## K2MnPI (Ima2), +3% equibiaxial strain in (100)
MACE-MPA-0 (machine-learned potential) results
remark: not the ground state
volume: 35 Å³ per atom

## InGaO3 (R32), -0.5% biaxial strain in the (0001) plane
GGA-PBEsol results
volume: 11 Å³ per atom
experimental value: unstrained InGaO3 (P63/mmc): volume 11.42 Å³/atom (diffraction)

## Ta2NbBiO10 (Pm)
GGA-PBE results
volume: 15 Å³ per atom

## ordered PdSi0.25Ge0.75 (P2_1/m), 6 GPa
GGA-PBEsol results
volume: 15 Å³ per atom

## InGa2Al2N5 (R3m), -0.8% biaxial strain in the (11-20) plane
r²SCAN results
volume: 12 Å³ per atom

## cubic CsPbBr3 (Pm-3m)
SevenNet-l3i5 (machine-learned potential) results
volume: 43 Å³ per atom
experimental value: volume 40.45 Å³/atom (diffraction)

## Ti3Ta3Al2C4 (P3m1), -1% equibiaxial strain in (10-10)
GGA-PBE results
volume: 13 Å³ per atom

## SnSi7 (P3m1)
GFN1-xTB (tight binding) results
volume: 23 Å³ per atom

## Ni3O4 (Fd-3m)
DFT-LDA results
remark: not the ground state; doubtful
volume: 9 Å³ per atom

## Ti2NbCu3 (P3m1), 15 GPa
GGA-PBEsol results
volume: 13 Å³ per atom

## NiFe (C2/m)
SevenNet-l3i5 (machine-learned potential) results
volume: 11 Å³ per atom
experimental value: NiFe (P4/mmm): volume 11.49 Å³/atom (diffraction)

## HfWTi2Si4 (Pm)
GGA-PBEsol results
volume: 15 Å³ per atom